Within DFT-PBEsol, Sn7S2Se2Te3 [#166] (+1.2% biaxial strain in the (0001) plane) is found to have a strain-induced change in total energy of 1.798 meV atom⁻¹ and an average of the two in-plane principal stresses (tension taken as positive) of 0.892 GPa. KTlZn2As2 [#164] was studied in SevenNet-l3i5 (machine-learned potential), where its G_Hill equals 14.73 GPa, its polycrystalline Young's modulus (Hill) equals 37.41 GPa, its C11 equals 81.45 GPa, its C12 equals 33.82 GPa, its C13 equals 10.03 GPa and its C33 equals 24.99 GPa. FeCoSi [Pnma] (at 2.5 GPa) was studied in PBEsol+DMFT, where its largest local d moment surviving at long times in the paramagnet equals 0.613 μB, its max. d-shell μ_inst equals 1.790 μB and its quasiparticle mass enhancement equals 1.645. Within DFT-r2SCAN, Sc2Ti6N [#225] (+3% uniaxial strain along [001]) is found to have a density of 4.256 g/cm^3, a mean NN distance of 2.327 Å, a smallest first-neighbour distance of titanium of 2.126 Å, a longest Ti–X distance (X = first-shell neighbor) of 2.198 Å and an average transverse strain of -1.199 %. ordered Mg0.25Cd0.75S0.25Se0.75 [#156] (-1.5% biaxial strain in the (0001) plane) was studied in DFT-PBEsol, where its reciprocal of the direction-averaged inverse hole effective mass equals 0.280 m_e, its strain-induced change in total energy equals 3.474 meV atom⁻¹ and its average of the two in-plane principal stresses (tension taken as positive) equals -1.303 GPa. Within DFT-r2SCAN, Ni7Zn3 [#12] (spins alternating (010) planes) (remark: doubtful: a label or description may not fit the structure that was computed) is found to have a mean atomic volume of 11.1 A^3/atom. Y5ScGa2O2 [#38] was studied in MACE-MPA-0 (machine-learned potential), where its mean atomic volume equals 20.5 A^3/atom. Within LC-ωPBE, CaS2C2O6H6 [#148] is found to have a calculated lowest direct band-gap energy E_dir of 12.29 eV. In the lab, LiCrO2 (R-3m) shows an ordered moment of 2.68 μB (for Cr, give or take 0.13). Within HSE03, O3-lithium chromite (remark: not the ground state) is found to have a largest single-site spin moment (m_max) of 2.869 μB. Within DFT (LDA), TiCo4Al3 [#139] (at 9 GPa) is found to have a magnetic moment of 0.00 μB/atom. Within DFT-HSE06, Ga2B4N5Sb [#156] is found to have a calculated bandgap of 0.00 eV. Within DFT-PBEsol, NiIn4 [#88] (remark: doubtful: this method may have relaxed the cell to another structure than the given one) is found to have a mean atomic volume of 21.9 A^3/atom. Cs4CrSiBr12 [#166] was studied in DFT-HSE06 (remark: doubtful: it includes the strain energy of another functional's geometry), where its heat of formation equals -1.34 eV per atom. Within DFT (LDA), copper(I) tetrathiophosphate (Cu3PS4) [#215] (remark: doubtful: the average over energy may be far from the value at the Fermi level itself, and can even change the other way) is found to have an electronic density of states near the Fermi level (within about 0.2 eV) of 0.163 states/eV per atom. Hf3SnS5Se3 [#156] was studied in r2SCAN+D3(BJ), where its heat of formation equals -1.48 eV per atom. TiAu [#221] (on the lattice of WAu) was studied in DFT-PBEsol (remark: doubtful), where its magnetic moment equals 0.42 μB/atom.